Q: What does hybrid DFT (HSE06) give for neutral V_Te in Mg2Zn2Se3Te [Cm] (supercell of 32 atoms)?
A: The computed widest gap near the Fermi level is 2.425 eV and the computed gap between filled and empty levels is 2.425 eV.

Task: estimate the hybrid DFT (HSE06) result for a (101) film of FeAu4 (about 8 Å thick ({551} on the underlying cubic axes), with Cu for the outermost Au).
Answer: net magnetic moment 0.7 μB per atom

Task: estimate the DFT (LDA) result for the (100) Hf2CrSi2 surface [P4/mbm] (16.0-Å-thick slab).
Answer: net magnetic moment 0.2 μB per atom

Task: estimate the DFT-PBEsol result for AgCu5P [P4/mmm].
Answer: density of states within about 0.4 eV of the Fermi level 0.348 states/eV per atom

Task: estimate the DFT-PBEsol result for Sc8Se5S [Immm].
Answer: density of states within about 0.4 eV of the Fermi level 0.578 states/eV per atom and energy of mixing from Sc4S3 and Sc4Se3 in the Cmmm structure 5.996 meV/atom

Task: estimate the DFT (r2SCAN) result for the (100) surface of TiPtSi2 [Pmn21] (6.0 Å film).
Answer: mean distance to the nearest neighbour 2.489 Å, distance between the film's outermost nuclei 4.264 Å and shortest distance between two atoms 2.432 Å

Task: estimate the DFT (r2SCAN) result for Li substituting for Al in hcp Al [P63/mmc] (6.25% Li).
Answer: density of states within about 0.4 eV of the Fermi level 0.393 states/eV per atom

Q: What does DFT-PBEsol give for TaB2 [I41/amd]?
A: The bulk modulus is 321 GPa.
Experiment gives TaB2 (AlB2-type hexagonal, P6/mmm) a bulk modulus of 336.3 GPa (powder, equation of state from high-pressure X-ray diffraction).

Q: What does SevenNet-l3i5+D3(BJ) (machine-learned potential) give for MgAl2SnAs4 [I-42m]?
A: The shear modulus (Hill average) is 19.09 GPa, the Young's modulus (Hill average) is 51.97 GPa, the elastic constant C11 is 78.83 GPa, the elastic constant C12 is 52.98 GPa, the elastic constant C13 is 53.78 GPa and the elastic constant C33 is 82.77 GPa.

Q: What does HISS+SOC give for YSO [Cmce]?
A: The computed band gap is 2.7 eV.

Q: What does DFT-PBEsol give for BaPdO3 [C2/m]?
A: The volume is 15 Å³ per atom.

Q: What does TM give for Mg2YCu2Ge2 [R-3m]?
A: The density of states within about 0.4 eV of the Fermi level is 0.212 states/eV per atom.

Q: What does DFT (r2SCAN) give for Rb5RaK4Cu2Sb4 [Cm] (pair arrangement: intermediate) (remark: doubtful: it includes the strain energy of another functional's geometry)?
A: The interaction energy of the pair (negative for attraction) is 0.031 eV.

Task: estimate the DFT (r2SCAN) result for BaAu2InSn [P4/nmm].
Answer: lattice constant a 4.980 Å, lattice constant c 10.72 Å, density 9.554 g/cm³, mean distance to the nearest neighbour 2.955 Å and shortest distance between two atoms 2.759 Å

Q: What does hybrid DFT (HSE06) give for Cs2FeF6 [P-3m1]?
A: The largest spin moment on one atom is 1.996 μB.

Q: What does GW (G0W0 from HSE06) give for RbLiZnS2 [F222]?
A: The computed band gap is 4.5 eV.